SevenNet-l3i5 (machine-learned potential) predicts that tetragonal HfZrGe2O8 [I-4] has an E_f of -2.55 eV/atom.
MACE-MPA-0+D3(BJ) (machine-learned potential) gives monoclinic Sc3In2GaN6 [C2/m] an E_f of -0.99 eV/atom.
GGA-PBEsol gives monoclinic LiAgTa2Te6 [C2/m] an E_f of -0.36 eV/atom.
rev-vdW-DF2 predicts that a 2D form of rhombohedral CdSnS2 [R3m] (1 layer thick) has an E_f of -0.35 eV/atom.
r²SCAN predicts that rhombohedral MgSiO3 [R3c] has an E_f of -2.90 eV/atom. When MgSiO3 (I) is measured, the formation enthalpy is -1548.9 kJ/mol (298.15 K, HF solution calorimetry).
LDA predicts that wurtzite InSb (remark: doubtful: it includes the strain energy of another functional's geometry) has an E_f of -0.05 eV/atom. Measurements on InSb (zincblende, F-43m) find a formation enthalpy of -30.5 kJ/mol, or -0.158 eV/atom (300 K).
PET-MAD-S 1.6 (machine-learned potential) gives C14 Mg2Y [P63/mmc] an E_f of -0.13 eV/atom. Experimentally, it has a formation enthalpy of -42.61 kJ/mol, or -0.1472 eV/atom (calorimetry).
PET-OMat-S+D3(BJ) (machine-learned potential) gives hexagonal Ge3Sn3N8 [P-6] an E_f of 0.01 eV/atom.
GGA-PBEsol gives monoclinic HfWN2O2 [Pc] an E_f of -1.89 eV/atom.
r²SCAN gives orthorhombic AgCu5Sn2 [Pmm2] an E_f of 0.06 eV/atom.
revTPSS gives monoclinic Sr4Ca4SnGe3 [Pm] (remark: doubtful: it includes the strain energy of another functional's geometry) an E_f of -0.68 eV/atom.
PET-OMAD-S (machine-learned potential) gives a 2D form of Sc4Se2TeS3 an E_f of -1.70 eV/atom.
r2SCAN+D4 gives BaThTe4 [C2/m] (remark: doubtful: it includes the strain energy of another functional's geometry) an E_f of -1.49 eV/atom.
MACE-MPA-0 (machine-learned potential) gives rhombohedral InGaAsSb [R3m] an E_f of -0.14 eV/atom.
GGA-PBEsol predicts that rhombohedral Sr5Al9 [R-3m] (remark: doubtful: it includes the strain energy of another functional's geometry) has an E_f of -0.27 eV/atom.
GGA-PBEsol gives Na4Se5S [Cm] an E_f of -0.64 eV/atom.
r2SCAN+rVV10 predicts that ilmenite NaBiO3 [R-3] has an E_f of -1.32 eV/atom.
WC gives orthorhombic Zn4SSeTe2 [Amm2] (remark: doubtful: it includes the strain energy of another functional's geometry) an E_f of -0.52 eV/atom.
GGA-PBEsol gives trigonal Cu2ZrP2 [P-3m1] an E_f of -0.73 eV/atom.
GGA-PBEsol predicts that rhombohedral Al3GaO6 [R3] has an E_f of -2.80 eV/atom.
PET-MAD-S 1.6+D3(BJ) (machine-learned potential) gives a 2D form of monoclinic HfPtSe4 [C2/m] (1 layer thick) an E_f of -0.88 eV/atom.
GGA-PBEsol gives TiCoPtAl [Pmmm] an E_f of -0.69 eV/atom.
LDA predicts that monoclinic Sn3PbSi4C5Ge3 [Pm] (remark: doubtful: it includes the strain energy of another functional's geometry) has an E_f of 0.58 eV/atom.
PBE+D3 predicts that a 2D form of hexagonal InGaS2 [P63mc] (1 layer thick) (remark: doubtful: it includes the strain energy of another functional's geometry) has an E_f of -0.58 eV/atom.